Q: What does HSE06 give for Cs2NaAgCl6 in Fm-3m?
A: The cell volume per atom is 30 Å³/atom.

Task: estimate the r²SCAN+U result for Pb2FeIF6 in P321.
Answer: cell volume per atom 21 Å³/atom

Q: What does r2SCAN give for Ti3Pt3Al2 in No. 63?
A: The cell volume per atom is 16 Å³/atom.

Q: What does r²SCAN+rVV10 give for LiRhSe2 in No. 58?
A: The cell volume per atom is 17 Å³/atom.

Task: estimate the r2SCAN result for Tb3NiAl5 in No. 189.
Answer: cell volume per atom 21 Å³/atom

Q: What does r²SCAN+U give for TiVO4 in No. 26?
A: The cell volume per atom is 11 Å³/atom.

Q: What does r2SCAN give for Ba3Mn4As2P4 in No. 25?
A: The cell volume per atom is 23 Å³/atom.

Q: What does r²SCAN+U+rVV10 give for γ-FeO(OH) in No. 36?
A: The cell volume per atom is 9 Å³/atom.
Experimentally, it has a volume of 9.32 Å³/atom (diffraction).

Task: estimate the optB86b-vdW result for SbSeI in No. 62.
Answer: cell volume per atom 34 Å³/atom
When SbSeI (Pnma) is measured, the volume is 31.15 Å³/atom (diffraction).

Task: estimate the HSEsol result for Cs2Pt3Se4 in No. 69.
Answer: cell volume per atom 29 Å³/atom

Task: estimate the r2SCAN result for D022 TaNi3 in I4/mmm.
Answer: cell volume per atom 12 Å³/atom
As measured, TaNi3 (I4/mmm) has a volume of 12.26 Å³/atom (diffraction).

Q: What does r2SCAN give for KAlTe2 in No. 15?
A: The cell volume per atom is 37 Å³/atom.

Q: What does r2SCAN give for SrSnN2 in No. 166?
A: The cell volume per atom is 14 Å³/atom.

Q: What does PBE give for Cs3Tl2Pb in I4/mmm?
A: The cell volume per atom is 53 Å³/atom.

Task: estimate the r2SCAN result for Cs2GeTe3O12 in No. 166.
Answer: cell volume per atom 14 Å³/atom

Task: estimate the PBEsol result for LaPtP in No. 187.
Answer: cell volume per atom 21 Å³/atom

Task: estimate the r2SCAN result for Li3(CO3)F in No. 186.
Answer: cell volume per atom 9 Å³/atom

Q: What does HSE06 give for NaSr2IO6 in No. 14?
A: The cell volume per atom is 14 Å³/atom.

Task: estimate the r²SCAN+U result for Sr2SnMoO6 in No. 14.
Answer: cell volume per atom 13 Å³/atom

Q: What does r²SCAN+rVV10 give for Cs2Se in No. 43?
A: The cell volume per atom is 46 Å³/atom.

Q: What does r²SCAN+rVV10 give for LiLaS2 in P3m1?
A: The cell volume per atom is 25 Å³/atom.

Task: estimate the r2SCAN result for ordered Hf0.75Zr0.25O2 in No. 1.
Answer: cell volume per atom 12 Å³/atom

Task: estimate the r2SCAN result for Ba2ZnMoO6 in No. 225.
Answer: cell volume per atom 13 Å³/atom

Task: estimate the r2SCAN result for CaHfF6 in P-31c.
Answer: cell volume per atom 16 Å³/atom